Relaxed structures from a DFT study of Ca on Mg's site in MgAl2O4 (Fd-3m)

They can include metastable forms and reference structures, such as a clean host or a free molecule. Learned potentials proposed many of the starting structures, and made any amorphous part.

A periodic cell (Al24CaMg11O48), relaxed in r2SCAN with forces of up to 0.32 eV/Å left:
84
Lattice="-8.0847 -4.0424 4.0424 -4.0424 4.0424 8.0847 -4.0424 8.0847 -4.0424" pbc="T T T"
Al -4.066 6.037 -2.002
Al -6.099 8.063 -1.999
O -5.991 6.146 -1.892
O -9.897 3.84 -0.214
O -4.174 6.142 -0.078
O -5.99 7.954 -0.08
Al -2.053 2.045 -0.024
Al -8.051 4.016 -0.024
Al -6.076 6.052 0.01
O -3.942 1.911 0.106
O -6.168 4.138 0.117
O -7.988 5.939 0.12
Mg -7.053 1.009 0.998
Ca -11.115 5.043 1.008
Mg -7.08 9.1 1.006
O -3.945 0.11 1.908
O -10.225 1.931 1.898
O -2.129 1.907 1.905
O -7.979 4.148 1.91
O -6.17 5.941 1.922
Al -10.112 0.018 2.011
Al -4.042 2.022 2.02
Al -6.066 4.033 2.025
Al -8.053 6.079 2.044
Al -10.082 8.114 2.04
O -8.207 -0.075 2.096
O -5.952 2.126 2.133
O -4.154 3.925 2.135
O -8.166 8.005 2.146
O -12.337 3.84 2.226
O -9.901 6.265 2.221
Mg -5.05 -1.016 3.031
Mg -9.093 3.024 3.029
Mg -5.057 7.078 3.029
O -8.287 -1.816 3.835
O -10.027 -0.074 3.915
O -4.153 2.129 3.93
O -5.952 3.926 3.934
Al -8.104 0.031 4.018
Al -6.06 2.016 4.039
Al -4.044 4.039 4.04
O -8.163 6.189 3.959
O -9.976 8.005 3.957
Al -8.077 8.1 4.045
Al -12.146 4.015 4.072
O -10.213 4.148 4.144
O -12.002 5.938 4.135
Al -10.078 6.079 4.069
O -6.17 8.201 4.146
O -6.175 0.103 4.154
O -7.971 1.917 4.152
O -7.968 10.018 4.155
Mg -7.073 5.042 5.05
Mg -11.117 9.099 5.043
Mg -11.124 1.01 5.07
O -7.968 0.103 5.947
O -6.171 1.918 5.951
O -12.006 4.138 5.955
O -3.926 4.157 5.951
O -10.201 5.941 5.953
Al -12.113 6.051 6.047
Al -14.122 8.063 6.024
O -7.977 8.201 5.952
Al -8.082 2.016 6.063
Al -10.097 4.033 6.056
O -14.015 6.146 6.132
O -5.982 6.192 6.141
O -12.202 7.954 6.134
O -9.989 2.126 6.17
O -8.188 3.925 6.17
Mg -9.091 -1.015 7.073
Mg -5.054 3.035 7.069
Mg -9.094 7.078 7.066
O -12.201 6.142 7.949
O -8.192 2.129 7.97
O -9.988 3.925 7.968
Al -10.101 2.022 8.08
Al -8.083 4.039 8.078
Al -14.125 6.037 8.057
O -10.214 0.11 8.178
O -12.015 1.911 8.18
O -6.171 4.158 8.196
O -10.217 1.907 9.993
Al -12.147 2.045 10.069

A periodic cell (Al24CaMg11O48, charge +2), relaxed in r2SCAN with forces of up to 0.47 eV/Å left:
84
Lattice="-8.0847 -4.0424 4.0424 -4.0424 4.0424 8.0847 -4.0424 8.0847 -4.0424" pbc="T T T"
Al -4.078 6.018 -2.031
O -5.999 6.124 -1.923
O -9.975 3.844 -0.181
O -4.179 6.118 -0.117
O -5.985 7.934 -0.108
Al -2.021 2.034 -0.014
Al -8.101 4.015 -0.003
Al -6.072 6.05 -0.021
O -3.918 1.915 0.113
O -6.221 4.164 0.124
O -8.067 5.969 0.178
Mg -7.054 0.997 0.998
Mg -7.066 9.114 0.962
Ca -10.958 5.177 1.146
O -3.919 0.121 1.898
O -10.261 1.885 1.877
O -2.098 1.914 1.91
O -8.075 4.232 1.927
O -6.118 5.956 1.905
Al -2.032 -0.003 2.011
Al -4.016 2.031 2.008
Al -6.028 4.048 2.004
O -8.197 -0.092 2.099
O -5.962 2.163 2.09
O -4.139 3.931 2.116
Al -7.9 6.101 2.056
O -8.198 7.98 2.114
O -12.296 3.849 2.173
O -10.174 6.682 2.633
Mg -5.036 -0.996 2.979
Mg -9.11 2.974 2.997
Mg -4.998 7.046 3.053
O -10.066 7.793 3.748
O -8.228 -1.845 3.877
O -10.017 -0.085 3.899
O -4.169 2.137 3.909
O -5.954 3.971 3.888
O -8.199 6.16 3.935
Al -8.118 0.04 3.992
Al -6.074 2.099 3.959
Al -4.022 4.043 4.026
Al -7.967 8.056 4.019
O -6.159 0.132 4.093
O -7.958 1.938 4.118
Al -12.17 3.981 4.07
O -10.218 4.092 4.146
O -6.148 8.162 4.134
O -8.031 9.924 4.122
O -12.003 5.897 4.2
Al -10.063 5.869 4.291
Mg -11.11 1.004 5.053
Mg -7.051 5.028 5.071
Mg -11.218 9.118 5.081
O -7.95 0.172 5.903
Al -6.016 0.263 5.873
O -6.157 2.027 5.907
O -3.917 4.152 5.93
O -8.035 8.147 5.893
Al -8.106 2.055 6.032
O -11.999 4.112 5.969
Al -14.149 8.05 6.035
Al -10.123 3.97 6.14
O -10.208 5.909 6.054
Al -12.158 6.019 6.093
Al -6.057 8.066 6.052
O -9.995 2.11 6.177
O -8.217 3.941 6.163
O -14.04 6.126 6.161
O -5.955 6.177 6.15
O -12.219 7.932 6.168
Mg -9.043 -1.007 7.066
Mg -5.018 3.086 7.084
Mg -9.091 7.085 7.134
O -8.167 2.125 7.941
O -9.977 3.896 8.005
O -12.238 6.147 7.989
Al -10.083 1.991 8.095
Al -8.069 4.049 8.077
Al -14.146 6.028 8.063
O -10.185 0.086 8.184
O -11.981 1.894 8.192
O -6.167 4.162 8.189
O -10.188 1.883 9.999
Al -12.117 2.026 10.084

A periodic cell (Al52CaMg25O104), relaxed in r2SCAN:
182
Lattice="12.1271 4.0424 0 4.0424 0 12.1271 0 -12.1271 4.0424" pbc="T T T"
Mg 9.073 1.001 1.007
O 1.908 -2.123 1.911
O 9.979 -2.112 1.9
O 4.143 0.119 1.906
O 12.235 0.103 1.912
Al 2.022 -4.039 2.024
Al 8.071 -2.012 2.016
Al 6.054 0.003 2.025
Al 12.102 1.99 2.046
O 3.933 -4.147 2.132
O 6.162 -1.906 2.132
O 7.959 -0.108 2.135
O 10.175 2.094 2.152
Mg 7.074 -5.043 3.024
Mg 3.04 -1.014 3.04
Mg 11.101 -1.007 3.032
O 11.926 -5.86 3.84
O 6.174 -8.191 3.929
O 3.934 -5.95 3.93
O 2.133 -4.15 3.932
O 10.177 -4.113 3.909
O 7.962 -1.908 3.93
O 6.161 -0.109 3.936
Al 6.063 -10.099 4.04
Al 8.087 -8.085 4.038
Al 2.024 -6.062 4.039
Al 10.072 -6.039 4.016
Al 4.042 -4.041 4.044
Al 12.104 -4.007 4.016
Al 6.058 -2.019 4.043
Al 8.071 -0.003 4.048
O 11.994 2.095 3.971
O 8.183 -6.172 4.149
O 12.237 -2.117 4.149
O 1.908 0.116 4.148
Al 10.085 2.005 4.061
O 4.148 -10.212 4.153
O 1.909 -7.976 4.153
O 10.001 -7.97 4.153
O 5.952 -3.932 4.151
O 4.152 -2.134 4.158
O 9.979 0.098 4.164
O 8.177 1.903 4.169
Mg 5.069 -7.056 5.047
Ca 1.01 -11.114 5.054
Mg 9.082 -3.015 5.054
Mg 5.064 1.011 5.074
Mg 13.142 0.998 5.065
O 10.002 -6.177 5.947
O 12.242 -3.935 5.947
O 5.962 -10.21 5.954
O 8.183 -7.975 5.952
O 1.914 -6.159 5.952
O 4.153 -3.932 5.956
O 5.953 -2.132 5.955
O 8.185 0.104 5.962
O 9.983 1.9 5.97
Al 4.075 -10.076 6.086
Al 10.072 -8.108 6.086
Al 2.046 -8.048 6.086
Al 8.088 -6.06 6.062
Al 6.067 -4.042 6.063
Al 4.042 -2.021 6.067
Al 12.128 -2.022 6.063
Al 2.024 0 6.06
Al 10.101 -0.006 6.068
O 3.972 -8.151 6.195
O 6.181 -5.947 6.174
O 7.979 -4.152 6.168
O 2.131 -1.911 6.172
O 10.219 -1.915 6.172
O 3.932 -0.111 6.176
O 12.016 -0.114 6.175
O 2.223 -9.901 6.265
O 11.924 -8.285 6.266
Mg 7.073 -9.092 7.089
Mg 3.038 -5.05 7.081
Mg 11.115 -5.049 7.074
Mg 7.074 -1.019 7.079
O 3.971 -9.971 8.013
O 2.153 -8.153 8.012
O 10.174 -8.215 8.013
O 7.981 -5.951 7.97
O 6.181 -4.15 7.969
O 3.93 -1.91 7.976
O 12.022 -1.912 7.972
O 10.22 -0.115 7.972
Al 2.045 -10.079 8.118
Al 4.061 -8.062 8.104
Al 12.102 -8.106 8.119
Al 6.073 -6.055 8.088
Al 8.092 -4.045 8.076
Al 10.113 -2.026 8.079
Al 4.038 0.001 8.088
Al 12.127 0 8.081
Al 14.146 2.024 8.081
O 5.968 -7.96 8.211
O 4.166 -6.153 8.207
O 12.24 -6.176 8.189
O 10.002 -3.936 8.188
O 8.207 -2.14 8.18
O 5.952 0.113 8.187
O 14.038 0.114 8.193
O 12.234 1.913 8.191
Mg 9.079 -7.068 9.109
Mg 5.051 -3.042 9.08
Mg 13.135 -3.014 9.109
Mg 9.11 1.016 9.08
O 4.162 -7.956 10.012
O 12.237 -7.974 10.006
O 5.961 -6.161 10.004
O 14.04 -6.171 10.007
O 8.206 -3.944 9.983
O 10.01 -2.141 9.984
O 4.153 0.115 10.001
O 12.235 0.114 9.992
O 14.032 1.915 9.989
Al 8.077 -10.107 10.118
Al 6.068 -8.076 10.118
Al 12.126 -6.061 10.104
Al 4.046 -6.049 10.112
Al 10.11 -4.047 10.098
Al 8.102 -2.036 10.088
Al 6.086 -0.021 10.074
Al 14.147 0.009 10.104
Al 12.124 2.024 10.102
O 6.172 -9.989 10.231
O 7.973 -8.193 10.228
O 10.218 -5.956 10.211
O 12.018 -4.153 10.209
O 3.931 -4.138 10.218
O 6.194 -1.946 10.179
O 14.259 -1.895 10.216
O 8.012 -0.127 10.177
O 10.214 2.136 10.213
Mg 3.031 -9.078 11.117
Mg 11.108 -9.099 11.115
Mg 7.084 -5.044 11.116
Mg 11.11 -1.008 11.105
Mg 15.151 3.026 11.109
O 6.264 -0.198 11.926
O 7.972 -9.992 12.027
O 6.175 -8.188 12.028
O 14.256 -8.195 12.014
O 3.927 -5.937 12.016
O 12.014 -5.949 12.01
O 10.216 -4.154 12.008
O 8.012 -1.944 11.996
O 14.254 -0.096 12.014
O 12.015 2.135 12.012
Al 6.063 -10.099 12.136
Al 8.085 -8.081 12.131
Al 10.107 -6.061 12.123
Al 4.037 -4.033 12.127
Al 12.121 -4.035 12.117
Al 6.086 -2.051 12.105
Al 14.141 -2.006 12.122
Al 8.116 -0.017 12.101
O 4.15 -10.212 12.228
O 9.997 -7.972 12.238
O 8.197 -6.169 12.237
O 5.953 -3.938 12.239
O 14.027 -3.914 12.222
O 4.155 -2.121 12.242
O 12.227 -2.119 12.228
O 10.004 0.116 12.236
Mg 5.055 -7.051 13.125
Mg 13.124 -7.076 13.12
Mg 9.108 -3.043 13.139
O 5.948 -10.217 14.047
O 8.199 -7.966 14.037
O 9.998 -6.168 14.037
O 12.22 -3.917 14.024
Al 4.016 -10.08 14.115
Al 10.107 -8.08 14.147
Al 8.087 -6.057 14.147
Al 14.129 -4.02 14.129
O 3.91 -8.153 14.219
O 14.219 -5.93 14.218
O 12.017 -8.192 14.255
O 6.177 -5.949 14.258
Mg 7.08 -9.084 15.151

A periodic cell (Al24CaMg11O48), relaxed in HSE06:
84
Lattice="-8.0847 -4.0424 4.0424 -4.0424 4.0424 8.0847 -4.0424 8.0847 -4.0424" pbc="T T T"
Al -4.064 6.041 -2.003
Al -6.094 8.065 -2.001
O -5.988 6.148 -1.892
O -9.906 3.85 -0.204
O -4.175 6.144 -0.081
O -5.987 7.953 -0.082
Al -2.049 2.044 -0.024
Al -8.054 4.016 -0.023
Al -6.077 6.052 0.01
O -3.939 1.911 0.107
O -6.171 4.139 0.117
O -7.989 5.938 0.12
Mg -7.054 1.009 0.998
Ca -11.116 5.044 1.007
Mg -7.079 9.099 1.006
O -3.939 0.112 1.905
O -10.224 1.934 1.899
O -2.127 1.909 1.905
O -7.981 4.146 1.91
O -6.174 5.941 1.922
Al -10.112 0.02 2.011
Al -4.04 2.024 2.02
Al -6.069 4.033 2.026
Al -8.058 6.077 2.043
Al -10.084 8.108 2.038
O -8.207 -0.076 2.099
O -5.95 2.126 2.134
O -4.155 3.926 2.137
O -8.169 8.003 2.147
O -12.327 3.85 2.216
O -9.911 6.254 2.211
Mg -5.044 -1.013 3.028
Mg -9.089 3.019 3.034
Mg -5.057 7.079 3.029
O -8.277 -1.826 3.845
O -10.023 -0.076 3.915
O -4.153 2.131 3.93
O -5.953 3.923 3.934
Al -8.101 0.027 4.021
Al -6.059 2.013 4.039
Al -4.046 4.04 4.043
O -8.166 6.191 3.957
O -9.976 8.003 3.954
Al -8.077 8.102 4.045
Al -12.145 4.016 4.068
O -10.212 4.146 4.142
O -12.002 5.938 4.134
Al -10.079 6.077 4.065
O -6.171 8.205 4.146
O -6.173 0.1 4.153
O -7.968 1.911 4.154
O -7.968 10.02 4.155
Mg -7.073 5.044 5.05
Mg -11.117 9.099 5.043
Mg -11.125 1.009 5.068
O -7.969 0.1 5.949
O -6.173 1.912 5.95
O -10.201 5.941 5.949
O -12.005 4.139 5.951
O -3.928 4.157 5.954
Al -12.113 6.052 6.045
Al -14.124 8.065 6.028
O -7.977 8.206 5.951
Al -8.083 2.013 6.063
Al -10.096 4.033 6.054
O -14.014 6.148 6.134
O -5.98 6.195 6.143
O -12.205 7.953 6.135
O -9.989 2.126 6.172
O -8.188 3.923 6.17
Mg -9.094 -1.013 7.078
Mg -5.056 3.031 7.066
Mg -9.093 7.079 7.065
O -12.203 6.144 7.947
O -8.193 2.131 7.969
O -9.985 3.926 7.967
Al -10.102 2.024 8.082
Al -8.08 4.04 8.077
Al -14.126 6.041 8.058
O -10.217 0.112 8.184
O -12.016 1.911 8.184
O -6.169 4.157 8.194
O -10.217 1.909 9.995
Al -12.146 2.044 10.073

A periodic cell (Al24CaMg11O48, charge +1, net moment 1 μB), relaxed in HSE06 with forces of up to 0.12 eV/Å left:
84
Lattice="-8.0847 -4.0424 4.0424 -4.0424 4.0424 8.0847 -4.0424 8.0847 -4.0424" pbc="T T T"
Al -4.066 6.04 -2.013
O -5.987 6.14 -1.904
O -9.935 3.856 -0.188
O -4.165 6.141 -0.097
O -5.979 7.948 -0.092
Al -2.043 2.038 -0.02
Al -8.068 4.01 -0.024
Al -6.061 6.048 -0.011
O -3.933 1.909 0.111
O -6.185 4.144 0.119
O -7.994 5.943 0.132
Mg -7.057 1.002 0.997
Ca -11.081 5.083 1.042
Mg -7.078 9.099 0.983
O -3.932 0.111 1.905
O -10.234 1.916 1.889
O -2.124 1.906 1.908
O -7.991 4.16 1.914
O -6.144 5.943 1.914
Al -2.045 -0.017 2.028
Al -4.036 2.019 2.019
Al -6.049 4.022 2.019
Al -7.969 6.055 2.026
O -8.208 -0.083 2.102
O -5.956 2.125 2.128
O -4.152 3.919 2.132
O -8.193 7.979 2.137
O -12.311 3.855 2.188
O -9.854 6.322 2.271
Mg -5.044 -1.007 3.017
Mg -9.092 3.002 3.03
Mg -5.031 7.079 3.033
O -8.263 -1.844 3.86
O -10.021 -0.083 3.914
O -4.162 2.129 3.928
O -5.957 3.931 3.92
O -8.185 6.181 3.938
O -9.985 7.977 3.928
Al -8.108 0.019 4.014
Al -6.064 2.032 4.021
Al -4.044 4.041 4.038
Al -12.147 4.009 4.055
O -10.208 4.159 4.132
O -11.991 5.943 4.129
Al -8.069 8.098 4.052
O -6.182 8.191 4.133
O -7.984 9.991 4.139
O -6.169 0.1 4.164
O -7.968 1.904 4.154
Al -10.097 6.052 4.155
Mg -11.14 9.099 5.044
Mg -11.125 1.003 5.065
Mg -7.066 5.031 5.056
O -6.175 1.947 5.947
O -12.003 4.143 5.938
O -3.929 4.158 5.945
O -7.989 8.19 5.939
O -7.957 0.1 5.952
O -10.208 5.942 5.979
Al -6.065 0.122 6.054
Al -8.1 2.032 6.058
Al -10.104 4.021 6.073
Al -12.133 6.048 6.062
O -14.026 6.14 6.136
O -5.979 6.189 6.143
O -12.214 7.948 6.143
Al -6.068 8.09 6.054
O -9.994 2.124 6.167
O -8.203 3.931 6.166
Mg -9.104 -1.007 7.079
Mg -5.049 3.058 7.073
Mg -9.089 7.079 7.092
O -8.194 2.129 7.96
O -9.99 3.919 7.971
O -12.219 6.142 7.958
Al -10.103 2.018 8.087
Al -8.084 4.041 8.079
Al -14.136 6.04 8.057
O -10.217 0.11 8.19
O -12.011 1.909 8.189
O -6.177 4.158 8.194
O -10.214 1.905 9.998
Al -10.094 -0.018 10.078
Al -12.142 2.037 10.079

A periodic cell (Al24CaMg11O48, charge +2), relaxed in HSE06 with forces of up to 0.12 eV/Å left:
84
Lattice="-8.0847 -4.0424 4.0424 -4.0424 4.0424 8.0847 -4.0424 8.0847 -4.0424" pbc="T T T"
Al -4.076 6.019 -2.038
O -5.996 6.128 -1.926
O -9.98 3.861 -0.163
O -4.18 6.12 -0.123
O -5.979 7.93 -0.109
Al -2.018 2.034 -0.012
Al -8.103 4.018 0.002
Al -6.068 6.047 -0.028
O -3.916 1.914 0.113
O -6.22 4.161 0.123
O -8.059 5.971 0.176
Mg -7.059 0.998 0.998
Mg -7.061 9.111 0.965
Ca -10.977 5.178 1.145
O -3.913 0.121 1.896
O -10.259 1.89 1.878
O -2.091 1.917 1.913
O -8.068 4.232 1.929
O -6.116 5.954 1.904
Al -2.026 -0.001 2.01
Al -4.009 2.031 2.009
Al -6.024 4.045 2.002
O -8.204 -0.093 2.101
O -5.957 2.161 2.089
O -4.136 3.93 2.119
Al -7.894 6.097 2.051
O -8.199 7.974 2.109
O -12.285 3.858 2.166
O -10.207 6.711 2.663
Mg -5.027 -0.993 2.98
Mg -9.101 2.973 2.997
Mg -4.996 7.049 3.055
O -10.09 7.764 3.719
O -8.22 -1.85 3.886
O -10.016 -0.086 3.896
O -4.167 2.137 3.91
O -5.949 3.969 3.887
O -8.2 6.156 3.928
Al -8.122 0.039 3.991
Al -6.072 2.101 3.954
Al -4.019 4.043 4.031
Al -7.974 8.056 4.015
O -6.161 0.128 4.086
O -7.954 1.935 4.116
Al -12.169 3.979 4.068
O -10.216 4.083 4.144
O -6.155 8.165 4.129
O -8.031 9.926 4.116
O -12.007 5.889 4.207
Al -10.067 5.852 4.291
Mg -11.113 1.005 5.05
Mg -7.05 5.03 5.07
Mg -11.223 9.12 5.086
O -7.955 0.177 5.898
Al -6.02 0.26 5.856
O -6.157 2.019 5.901
O -3.918 4.154 5.937
O -8.033 8.15 5.887
Al -8.109 2.054 6.03
O -11.996 4.109 5.967
O -10.206 5.905 6.049
Al -14.149 8.055 6.045
Al -6.064 8.069 6.05
Al -10.123 3.966 6.143
Al -12.161 6.018 6.094
O -9.995 2.109 6.18
O -8.217 3.937 6.164
O -14.04 6.133 6.168
O -5.952 6.18 6.154
O -12.221 7.931 6.174
Mg -9.042 -1.001 7.075
Mg -5.022 3.081 7.081
Mg -9.087 7.086 7.127
O -8.17 2.127 7.94
O -9.976 3.896 8.006
O -12.243 6.152 7.987
Al -10.084 1.992 8.101
Al -8.066 4.05 8.077
Al -14.15 6.036 8.067
O -10.186 0.09 8.192
O -11.98 1.894 8.197
O -6.163 4.163 8.188
O -10.187 1.888 10.004
Al -12.117 2.026 10.089

A periodic cell (Al24CaMg11O48, charge +2), relaxed in DD-RSH-CAM with forces of up to 0.13 eV/Å left:
84
Lattice="-8.0847 -4.0424 4.0424 -4.0424 4.0424 8.0847 -4.0424 8.0847 -4.0424" pbc="T T T"
Al -4.076 6.022 -2.035
O -5.993 6.128 -1.917
O -9.963 3.856 -0.167
O -4.18 6.12 -0.12
O -5.98 7.926 -0.105
Al -2.019 2.036 -0.018
Al -8.096 4.012 -0.001
Al -6.059 6.046 -0.026
O -3.91 1.912 0.117
O -6.214 4.163 0.127
O -8.04 5.962 0.177
Mg -7.052 1.001 1
Mg -7.065 9.107 0.972
Ca -10.991 5.177 1.14
O -3.906 0.12 1.895
O -10.261 1.883 1.87
O -2.098 1.91 1.907
O -8.053 4.231 1.919
O -6.108 5.946 1.903
Al -2.024 -0.004 2.015
Al -4.009 2.029 2.011
Al -6.014 4.041 2.003
Al -7.876 6.09 2.048
O -8.206 -0.091 2.098
O -5.95 2.164 2.101
O -4.135 3.923 2.125
O -8.207 7.961 2.113
O -12.296 3.849 2.179
O -10.218 6.72 2.672
Mg -5.029 -0.993 2.989
Mg -9.103 2.981 2.994
Mg -4.992 7.049 3.057
O -10.101 7.754 3.708
O -8.235 -1.834 3.873
O -10.022 -0.085 3.89
O -4.166 2.14 3.908
O -5.942 3.96 3.887
O -8.206 6.159 3.916
Al -8.131 0.044 3.984
Al -6.071 2.099 3.96
Al -4.016 4.042 4.034
Al -7.965 8.054 4.011
O -6.168 0.129 4.098
O -7.954 1.935 4.113
Al -12.175 3.977 4.071
O -10.222 4.096 4.142
O -6.154 8.172 4.132
O -8.02 9.921 4.121
O -12.014 5.881 4.214
Al -10.078 5.861 4.282
Mg -11.111 1.005 5.055
Mg -7.055 5.03 5.062
Mg -11.241 9.143 5.104
O -7.964 0.185 5.886
Al -6.033 0.253 5.864
O -6.16 2.008 5.902
O -3.913 4.158 5.936
O -8.024 8.159 5.882
Al -8.11 2.053 6.029
O -11.991 4.111 5.966
O -10.206 5.904 6.037
Al -6.06 8.067 6.049
Al -10.121 3.972 6.14
Al -12.16 6.02 6.093
O -5.956 6.181 6.15
Al -14.147 8.055 6.051
O -9.992 2.121 6.182
O -8.218 3.932 6.169
O -14.036 6.134 6.168
O -12.222 7.931 6.173
Mg -9.047 -1.001 7.075
Mg -5.024 3.076 7.078
Mg -9.084 7.082 7.12
O -8.178 2.133 7.94
O -9.973 3.897 7.997
O -12.237 6.148 7.98
Al -10.087 1.996 8.099
Al -8.066 4.051 8.078
Al -14.141 6.04 8.064
O -10.188 0.096 8.201
O -11.978 1.891 8.205
O -6.167 4.165 8.193
O -10.19 1.887 9.999
Al -12.121 2.029 10.09

A periodic cell (Al24CaMg11O48), relaxed in DD-RSH-CAM:
84
Lattice="-8.0847 -4.0424 4.0424 -4.0424 4.0424 8.0847 -4.0424 8.0847 -4.0424" pbc="T T T"
Al -4.065 6.042 -2.003
Al -6.094 8.064 -2
O -5.986 6.151 -1.887
O -9.901 3.845 -0.209
O -4.18 6.147 -0.083
O -5.985 7.949 -0.085
Al -2.049 2.045 -0.025
Al -8.055 4.015 -0.023
Al -6.078 6.052 0.01
O -3.934 1.908 0.11
O -6.177 4.142 0.121
O -7.986 5.934 0.124
Mg -7.055 1.009 0.997
Ca -11.116 5.044 1.007
Mg -7.078 9.098 1.007
O -3.934 0.116 1.902
O -10.227 1.931 1.895
O -2.131 1.906 1.902
O -7.978 4.149 1.907
O -6.179 5.937 1.919
Al -10.112 0.021 2.01
Al -4.04 2.024 2.021
Al -6.069 4.033 2.026
Al -8.058 6.078 2.044
Al -10.083 8.108 2.039
O -8.212 -0.079 2.102
O -5.946 2.129 2.137
O -4.159 3.922 2.141
O -12.332 3.845 2.221
O -9.906 6.259 2.217
O -8.171 8.001 2.151
Mg -5.043 -1.012 3.027
Mg -9.088 3.018 3.034
Mg -5.057 7.079 3.029
O -8.282 -1.821 3.84
O -10.021 -0.079 3.91
O -4.156 2.134 3.927
O -5.949 3.92 3.931
Al -8.102 0.026 4.02
Al -6.059 2.013 4.039
Al -4.046 4.04 4.043
O -8.168 6.196 3.954
O -9.971 8.001 3.952
Al -8.077 8.103 4.045
Al -12.146 4.015 4.068
O -10.215 4.149 4.145
O -11.999 5.934 4.136
Al -10.078 6.078 4.064
O -6.175 8.211 4.149
O -6.176 0.104 4.156
O -7.965 1.906 4.158
O -7.964 10.017 4.158
Mg -7.073 5.046 5.05
Mg -11.116 9.098 5.044
Mg -11.126 1.009 5.067
O -7.966 0.104 5.946
O -6.176 1.907 5.946
O -12.002 4.142 5.946
O -10.204 5.937 5.944
O -7.974 8.211 5.948
O -3.925 4.16 5.95
Al -12.112 6.052 6.044
Al -14.123 8.064 6.029
Al -8.083 2.013 6.064
Al -10.096 4.033 6.054
O -14.01 6.151 6.136
O -5.977 6.2 6.145
O -12.207 7.949 6.137
O -9.986 2.129 6.176
O -8.191 3.92 6.173
Mg -9.095 -1.012 7.079
Mg -5.057 3.029 7.065
Mg -9.093 7.079 7.065
O -12.205 6.147 7.942
O -8.196 2.134 7.966
O -9.982 3.922 7.964
Al -10.102 2.024 8.082
Al -8.08 4.04 8.076
Al -14.125 6.042 8.057
O -10.221 0.116 8.189
O -12.013 1.908 8.189
O -6.172 4.16 8.197
O -10.22 1.906 9.992
Al -12.147 2.045 10.073

A periodic cell (Al24CaMg11O48, charge +1, net moment 1 μB), relaxed in DD-RSH-CAM:
84
Lattice="-8.0847 -4.0424 4.0424 -4.0424 4.0424 8.0847 -4.0424 8.0847 -4.0424" pbc="T T T"
Al -4.064 6.033 -2.013
O -5.983 6.144 -1.9
O -9.919 3.845 -0.201
O -4.168 6.145 -0.099
O -5.976 7.942 -0.09
Al -2.05 2.042 -0.021
Al -8.059 4.008 -0.025
Al -6.057 6.045 -0.014
O -3.932 1.907 0.117
O -6.182 4.145 0.122
O -7.989 5.938 0.139
Mg -7.058 1.004 0.998
Ca -11.11 5.055 1.013
Mg -7.081 9.094 0.992
O -3.931 0.114 1.905
O -10.235 1.918 1.888
O -2.122 1.903 1.906
O -7.983 4.168 1.911
O -6.136 5.937 1.909
Al -2.052 -0.019 2.033
Al -4.031 2.018 2.022
Al -6.042 4.021 2.017
Al -7.942 6.055 2.023
O -8.213 -0.083 2.105
O -5.949 2.13 2.131
O -4.15 3.914 2.138
O -8.211 7.96 2.13
O -12.323 3.845 2.203
O -9.867 6.304 2.257
Mg -5.041 -1.005 3.021
Mg -9.092 3.008 3.031
Mg -5.031 7.08 3.039
O -8.275 -1.829 3.847
O -10.018 -0.083 3.909
O -4.166 2.133 3.928
O -5.95 3.932 3.915
O -8.203 6.176 3.919
O -9.992 7.958 3.909
Al -8.112 0.029 4.011
Al -6.065 2.039 4.018
Al -4.04 4.042 4.042
Al -8.079 8.096 4.042
Al -12.148 4.007 4.064
O -10.212 4.168 4.141
O -11.984 5.937 4.135
O -6.192 8.192 4.136
O -7.98 9.991 4.143
O -6.175 0.107 4.172
O -7.966 1.908 4.156
Al -10.099 6.053 4.181
Mg -11.13 9.093 5.041
Mg -11.124 1.004 5.064
Mg -7.071 5.04 5.051
O -7.95 0.108 5.947
O -6.182 1.953 5.94
O -12 4.144 5.941
O -3.923 4.163 5.948
O -7.987 8.192 5.93
O -10.213 5.937 5.986
Al -6.066 0.146 6.054
Al -8.103 2.039 6.057
Al -10.106 4.02 6.081
Al -12.137 6.045 6.066
O -14.022 6.144 6.14
O -5.976 6.195 6.146
O -12.212 7.942 6.147
Al -6.072 8.093 6.05
O -9.991 2.129 6.174
O -8.207 3.932 6.172
Mg -9.1 -1.005 7.081
Mg -5.05 3.055 7.072
Mg -9.084 7.081 7.091
O -8.194 2.133 7.957
O -9.984 3.914 7.972
O -12.221 6.145 7.954
Al -10.1 2.017 8.092
Al -8.08 4.042 8.082
Al -14.135 6.033 8.058
O -10.217 0.113 8.191
O -12.005 1.907 8.19
O -6.174 4.163 8.199
O -10.216 1.903 10
Al -10.089 -0.019 10.071
Al -12.143 2.041 10.072
